Calculated properties

- Sr3Zn3BiAs2H3 (space group R3): PET-OMat-S (machine-learned potential) (remark: without LO-TO splitting) maximum zone-center phonon frequency (no LO-TO splitting) 1181 cm⁻¹
- ordered In$_{0.25}$Al$_{0.75}$Sb (space group P$\bar{4}$3m, cubic), 3 GPa: PBEsol (remark: without LO-TO splitting) maximum zone-center phonon frequency (no LO-TO splitting) 339 cm⁻¹
- ordered Ga$_{1.5}$Al$_{1.5}$BSb$_4$ (space group R3m, rhombohedral): PET-MAD-S 1.6 (machine-learned potential) (remark: without LO-TO splitting) maximum zone-center phonon frequency (no LO-TO splitting) 574 cm⁻¹
- OsGa (space group Pm-3m), on the lattice of FeGa: PET-OMat-S (machine-learned potential) (remark: without LO-TO splitting) maximum zone-center phonon frequency (no LO-TO splitting) 281 cm⁻¹
- InN$_3$Sc$_2$ (space group Pmmm, orthorhombic): PBEsol (remark: without LO-TO splitting) maximum zone-center phonon frequency (no LO-TO splitting) 613 cm⁻¹
- BeGe$_2$MgP$_4$ (space group I$\bar{4}$, tetragonal): r2SCAN (remark: without LO-TO splitting) maximum zone-center phonon frequency (no LO-TO splitting) 521 cm⁻¹
- BiS$_3$Si (space group P$\bar{3}$1m, trigonal): r2SCAN+D3(BJ) (remark: without LO-TO splitting) maximum zone-center phonon frequency (no LO-TO splitting) 587 cm⁻¹
- In3GaAs4 (space group P-4m2), +0.75% biaxial strain in the (110) plane: PBEsol (remark: without LO-TO splitting) maximum zone-center phonon frequency (no LO-TO splitting) 240 cm⁻¹
- AuKSe$_2$ (space group P4/mbm, tetragonal): HISS (remark: without LO-TO splitting) maximum zone-center phonon frequency (no LO-TO splitting) 244 cm⁻¹; vs experimental value: highest zone-centre phonon = 231 cm⁻¹ (far-infrared absorption)
- CdInSbSe (space group R3m, rhombohedral): PET-OMAD-S (machine-learned potential) (remark: without LO-TO splitting) maximum zone-center phonon frequency (no LO-TO splitting) 187 cm⁻¹
- CHf$_2$N$_3$Ta$_2$ (space group P3m1, trigonal): SevenNet-l3i5 (machine-learned potential) (remark: without LO-TO splitting) maximum zone-center phonon frequency (no LO-TO splitting) 755 cm⁻¹
- F$_6$IrRb (space group R$\bar{3}$m, rhombohedral): SevenNet-0 (machine-learned potential) (remark: without LO-TO splitting) maximum zone-center phonon frequency (no LO-TO splitting) 598 cm⁻¹
- AuHfLu$_2$ (space group P4/mmm, tetragonal): r2SCAN (remark: without LO-TO splitting) maximum zone-center phonon frequency (no LO-TO splitting) 110 cm⁻¹
- Ag2GaBO4 (space group I-4): HSE06 (remark: without LO-TO splitting) maximum zone-center phonon frequency (no LO-TO splitting) 888 cm⁻¹
- CHf$_2$Sb (space group P6$_3$/mmc, hexagonal): PBEsol (remark: without LO-TO splitting) maximum zone-center phonon frequency (no LO-TO splitting) 582 cm⁻¹
- Y3PdAg2 (space group P-3m1), on the lattice of Y3PdZn2: HSE06 (remark: without LO-TO splitting) maximum zone-center phonon frequency (no LO-TO splitting) 161 cm⁻¹
- Cu$_4$LiNb (space group F$\bar{4}$3m, cubic): PET-OMat-S (machine-learned potential) (remark: without LO-TO splitting) maximum zone-center phonon frequency (no LO-TO splitting) 354 cm⁻¹
- AgAuN$_4$Te$_2$ (space group P$\bar{1}$, triclinic), +0.75% strain applied along the [010] axis: rVV10 (remark: without LO-TO splitting) maximum zone-center phonon frequency (no LO-TO splitting) 2295 cm⁻¹
- Cd2HgSe3 (space group Imm2): PET-OMat-S (machine-learned potential) (remark: without LO-TO splitting) maximum zone-center phonon frequency (no LO-TO splitting) 176 cm⁻¹
- CoFe$_2$Mn$_2$Ni (space group P4mm, tetragonal): r2SCAN (remark: without LO-TO splitting) maximum zone-center phonon frequency (no LO-TO splitting) 299 cm⁻¹
- B$_3$P$_2$Sb (space group P3m1, trigonal), (0001)-plane biaxial strain: -1%: r2SCAN (remark: without LO-TO splitting) maximum zone-center phonon frequency (no LO-TO splitting) 810 cm⁻¹
- CdI2-type SiS2 (space group P-3m1), +3% biaxial strain in the (0001) plane: BEEF-vdW (remark: without LO-TO splitting) maximum zone-center phonon frequency (no LO-TO splitting) 530 cm⁻¹; vs experimental value: unstrained SiS2 (bulk chain structure of edge-sharing tetrahedra, Ibam): highest zone-centre phonon = 630 cm⁻¹ (Raman)
- fluorite-type AuIn$_2$, under uniaxial strain of +1.5% in the [110] direction, other dimensions fixed: r2SCAN (remark: without LO-TO splitting) maximum zone-center phonon frequency (no LO-TO splitting) 115 cm⁻¹
- B$_3$RbS$_5$ (space group P1, triclinic): r2SCAN (remark: without LO-TO splitting) maximum zone-center phonon frequency (no LO-TO splitting) 963 cm⁻¹
- NaCl-type GaTe, (001)-plane biaxial strain: +2.25%: optB88-vdW (remark: without LO-TO splitting) maximum zone-center phonon frequency (no LO-TO splitting) 103 cm⁻¹; vs experimental value: unstrained GaTe (C2/m): highest zone-centre phonon = 284 cm⁻¹ (Raman scattering)
- spinel MgO$_4$V$_2$ (space group Fd$\bar{3}$m, cubic), (001)-plane biaxial strain: +1%: MACE-MPA-0 (machine-learned potential) (remark: not the ground state; without LO-TO splitting) maximum zone-center phonon frequency (no LO-TO splitting) 567 cm⁻¹
- PtSiTa (space group P6$_3$mc, hexagonal): PET-OMat-S (machine-learned potential) (remark: without LO-TO splitting) maximum zone-center phonon frequency (no LO-TO splitting) 310 cm⁻¹
- CuPd$_2$Ta (space group I4/mmm, tetragonal): PET-OMat-S (machine-learned potential) (remark: without LO-TO splitting) maximum zone-center phonon frequency (no LO-TO splitting) 215 cm⁻¹
- Ag$_4$GaZn$_2$ (space group Cmmm, orthorhombic): PBEsol (remark: without LO-TO splitting) maximum zone-center phonon frequency (no LO-TO splitting) 200 cm⁻¹
- AuBr$_2$Cl$_2$K$_2$ (space group Cmmm, orthorhombic), (001)-plane biaxial strain: -1%: r2SCAN (remark: without LO-TO splitting) maximum zone-center phonon frequency (no LO-TO splitting) 266 cm⁻¹
- ordered Cd$_{0.25}$Hg$_{0.75}$S$_{0.25}$Te$_{0.75}$ (space group Amm2, orthorhombic), (001)-plane biaxial strain: -0.8%: r2SCAN (remark: without LO-TO splitting) maximum zone-center phonon frequency (no LO-TO splitting) 213 cm⁻¹
- HfSc3Ta4Ga4 (space group I4mm), -1.5% uniaxial strain along [100]: r2SCAN (remark: without LO-TO splitting) maximum zone-center phonon frequency (no LO-TO splitting) 247 cm⁻¹